Calculated properties

## zinc-blende GeSi [F-43m], +1% uniaxial strain along [111]
DFT-LDA results
lowest optical phonon at the zone centre (negative if imaginary): 410.8 cm⁻¹

## MgZn5Sb4 [P-42m]
PET-OMat-S (machine-learned potential) results
lowest optical phonon at the zone centre (negative if imaginary): -40.29 cm⁻¹

## Li-Mg-Pt compound LiMg2Pt [Fm-3m], -1% biaxial strain in the (001) plane
PET-OMAD-S (machine-learned potential) results
lowest optical phonon at the zone centre (negative if imaginary): 160.6 cm⁻¹

## In4PSb3 [P-43m]
optB88-vdW results
lowest optical phonon at the zone centre (negative if imaginary): 36.63 cm⁻¹

## yttrium aluminum oxide (YAlO3) [R-3c], +3% biaxial strain in the (0001) plane, other dimensions held
GGA-PBE results
lowest optical phonon at the zone centre (negative if imaginary): -29.37 cm⁻¹
mean electronic relative permittivity: 4.274
long-wavelength refractive index (mean over directions): 2.067
birefringence (extraordinary less ordinary index): -0.060
measured: unstrained YAlO3 (Pnma): refractive index 1.95 (single crystal, at 370 nm, Ce-activated), size of the birefringence 0.017 (single crystal, at 589 nm); unstrained YAlO3 (orthorhombic distorted perovskite (Pbnm), Pnma): electronic permittivity 3.677 (single crystal, along a, 300 K, spectroscopic ellipsometry)

## CNTi2 [P4/mmm], at 8 GPa
GGA-PBE results
lowest optical phonon at the zone centre (negative if imaginary): 299.8 cm⁻¹

## L12 Al3Li
GGA-PBEsol results
lowest optical phonon at the zone centre (negative if imaginary): 214.1 cm⁻¹

## Cd2STe [P3m1]
optB88-vdW results
lowest optical phonon at the zone centre (negative if imaginary): 29.56 cm⁻¹